1. monoclinic Mn2O7V2 (P21/c): HSE06 computed band gap 2.67 eV; vs experimental value: Mn2O7V2 (beta, monoclinic thortveitite-like, C2/m): band gap = 1.75 eV (powder, UV-vis diffuse reflectance)
2. Y3Mo2N6 (I4/mmm): r2SCAN computed band gap 0.00 eV
3. orthorhombic NbO6Sr2Tm (Imm2): r2SCAN (remark: 4f levels left out) computed band gap 3.55 eV
4. orthorhombic Ba5Ca7 (Pmm2): r2SCAN computed band gap 0.00 eV
5. La2Ag12Al5 (R-3m): r2SCAN computed band gap 0.00 eV
6. orthorhombic Cs2PdSb2 (Cmcm): HSE06 computed band gap 1.25 eV
7. Ba3(BO3)2 (Pnnm): HSE06 computed band gap 4.73 eV
8. trigonal H6LiSr2Tc (P-3m1): r2SCAN computed band gap 1.99 eV
9. monoclinic C2IKN2 (C2/m): r2SCAN+rVV10 computed band gap 4.59 eV
10. TiMoB2 (Pmc21): r2SCAN computed band gap 0.00 eV
11. orthorhombic La3NpO8 (Cmcm): HSE06 computed band gap 2.81 eV
12. Tl3PbPu2Te6 (C2/m): HSE06 computed band gap 0.00 eV